Simulation summary

Crystal & Symmetry & Case & Theory & Remark & Result & measured \\
\hline
Ga2Al2N3As & Cm, #8 & neutral arsenic-on-gallium antisite (AsGa) (site 3 of 4), 32-site supercell & HSE06 hybrid DFT & - & density of states within about 0.4 eV of the Fermi level 0.031 states/eV per atom & - \\
CsRb3Sr4Sb4 & I4mm, #107 & - & DFT (PBEsol) & - & longitudinal speed of sound in a polycrystal 2.597 km/s; transverse speed of sound in a polycrystal 1.361 km/s; elastic Debye temperature 127.6 K & - \\
IrRh2Co3Ni2 & C2/m, #12 & - & DFT-LDA & - & net magnetic moment 0.86 μB/atom & - \\
Lu2Sc2In2O & Fmmm, #69 & - & DFT (PBEsol) & doubtful: it relaxed to a cell whose proportions differ from the given one's by over 8% & volume 21.0 Å³/atom & - \\
(100) In5P4Sb surface & Imm2, #44 & 8.5 Å thin film & HSE06 hybrid DFT & - & calculated band gap 1.82 eV & - \\
Ta3TiMo5 & Cm, #8 & - & DFT (PBEsol) & - & calculated band gap 0.00 eV & - \\
(001) V4SiSe8 surface & F-43m, #216 & 14.9 Å thin film & r2SCAN meta-GGA & doubtful: the cells may be in different spin or electronic states, so their differences needn't come from the stated change & surface energy 0.07 J/m2 & - \\
W2Mo2P5As3 & Cm, #8 & neutral arsenic-site vacancy (VAs) (next to 2 Mo, 1 P and 1 W), 36-site supercell & HSE06 hybrid DFT & - & density of states within about 0.4 eV of the Fermi level 0.243 states/eV per atom & - \\
(11-20) In surface & P63/m, #176 & 8.8 Å thin film & HSE06 hybrid DFT & doubtful: it includes the strain energy of another functional's geometry & surface energy 0.29 J/m2 & In (I4/mmm): mean surface energy = 0.63 J/m² (generally measured just below melting point) \\
YInGa2Al2N6 & C2, #5 & - & DFT (PBEsol) & - & static dielectric constant 11.1 & - \\
TiNb2Mo3 & Amm2, #38 & - & HSE06 hybrid DFT & - & density of states within about 0.2 eV of the Fermi level 0.830 states/eV per atom & - \\
Cu2InMnSe4 & I-42m, #121 & gallium-for-indium substitution (GaIn), 1/4 substitution & HSE06 hybrid DFT & - & net spin moment of the cell 16 μB; largest spin moment on one atom 4.274 μB & - \\
CoSn8 & P-62m, #189 & - & DFT (PBEsol) & without LO-TO splitting & highest zone-center phonon frequency 187 cm-1 & - \\
VSe2 & P63/mmc, #194 & freestanding sheet, 4-layer slab & r2SCAN meta-GGA & - & density of states within about 0.2 eV of the Fermi level 0.348 states/eV per atom; spin polarisation near the Fermi level 61.40 %; largest spin moment on one atom 1.269 μB & - \\
Zr6C3N2 & C2/m, #12 & neutral carbon-site vacancy (VC) (site 1 of 2), 33-site supercell & OFR2 & - & density of states within about 0.4 eV of the Fermi level 0.376 states/eV per atom & - \\
Sr2Au4AgZn3 & C222, #21 & cobalt-for-zinc substitution (CoZn) (5-fold site), 1/9 substitution & r²SCAN+rVV10 & - & density of states within about 0.4 eV of the Fermi level 0.389 states/eV per atom; spin polarisation near the Fermi level -3.54 %; net spin moment of the cell 1.926 μB; largest spin moment on one atom 1.989 μB & - \\
ScAg2GaS4 & I-4, #82 & neutral scandium-site vacancy (VSc), 32-atom simulation cell, with respect to the elemental phases & DFT (PBEsol) & - & formation energy 6.80 eV & - \\
MgCdHgS3 & Cm, #8 & neutral cadmium-on-magnesium antisite (CdMg) (site 2 of 2), 24-site supercell & HSE06 hybrid DFT & - & calculated widest gap near the Fermi level 1.910 eV; calculated gap between filled and empty levels 1.910 eV & - \\
MgScPd6 & P4/mmm, #123 & neutral magnesium-site vacancy (VMg), 32-atom simulation cell, with respect to the elemental phases & r2SCAN meta-GGA & - & formation energy 3.15 eV & - \\
ScZr3Pd12 & P4/mmm & neutral Zr-on-Pd antisite (site 1 of 5), 32-atom cell, from the pure elements & BEEF-vdW & doubtful: it includes the strain energy of another functional's geometry & formation energy 2.69 eV & - \\
Hf2MoTi2S5Se5 & Cm, #8 & - & r²SCAN+rVV10 & - & formation energy -1.36 eV/atom & - \\
HfNi2Si2 & P4/nmm & - & PET-OMat-S (machine-learned potential) & without LO-TO splitting & highest zone-center phonon frequency 446 cm-1 & - \\
Hf8NiGe3 & P422, #89 & - & MACE-MPA-0 (machine-learned potential) & - & shear modulus (Hill average) 67.10 GPa; Young's modulus (Hill average) 173.4 GPa; highest zone-centre vibration of the computed cell 194.7 cm⁻¹; energy of mixing from Hf2Ge and Hf2Ni in the I4/mcm structure 10.89 meV/atom; Poisson's ratio (Hill average) 0.293; longitudinal speed of sound in a polycrystal 4.310 km/s & - \\
Ta3FeS6 & P6322, #182 & cobalt-for-iron substitution (CoFe), 1/4 substitution & optPBE-vdW & doubtful & net spin moment of the cell 1.714 μB & - \\
YFBr2 & Immm & sheet, 1 layer & HSE06+D3 & - & calculated smallest direct gap 5.327 eV & - \\
TiV8Mo3 & P3m1, #156 & tantalum-for-molybdenum substitution (Ta_{Mo}) (next to 3 Mo, 1 Ti and 12 V), 1/9 substitution & HSE06 hybrid DFT & - & substitution energy -0.57 eV & - \\
Zn4Ge4SiAs7 & P1, #1 & small pair separation & r2SCAN meta-GGA & - & shortest distance between the two Si atoms 3.797 Å & - \\
angelellite (Fe4As2O11) & - & tin-for-iron substitution (SnFe) (site 2 of 2), 1/8 substitution & DFT (PBEsol) & not the ground state & substitution energy -1.39 eV & - \\
MgGa2SeSTe2 & P1 & - & DFT (PBEsol) & - & transverse speed of sound in a polycrystal 1.923 km/s; elastic Debye temperature 211.5 K & - \\
(11-20) Zn4SSe3 surface & P3m1, #156 & 7.9 Å thin film & HISS & - & electron affinity 3.19 eV & - \\
Na & Im-3m & - & WC & - & Poisson's ratio (Hill average) 0.317 & Poisson's ratio = 0.361 (Voigt-Reuss-Hill average of measured elastic constants) \\
Zn3SeTe2 & P63mc, #186 & - & Stillinger-Weber (force field) & - & volume 26.5 Å³/atom & - \\